Calculated properties

Task: estimate the GGA-PBE result for a B1 TiC(001) slab (17.2 Å film).
Answer: workfunction 4.52 eV
Measurements on the (001) surface of TiC (Fm-3m) find a work function of 3.8 eV ((001) face, experiment quoted from Oshima et al.).